{"formula": "SnTe", "sg": "R-3m", "case": "sheet, 2 layers", "experiment": "SnTe (ferroelectric distorted rock salt, 1 unit cell thick, Fm-3m): band gap = 1.5 eV (few layers, film, 0.63 nm, (001) face, 4.7 K, scanning tunneling spectroscopy)", "xc": "DFT-r2SCAN", "calculated band gap [eV]": 0.31}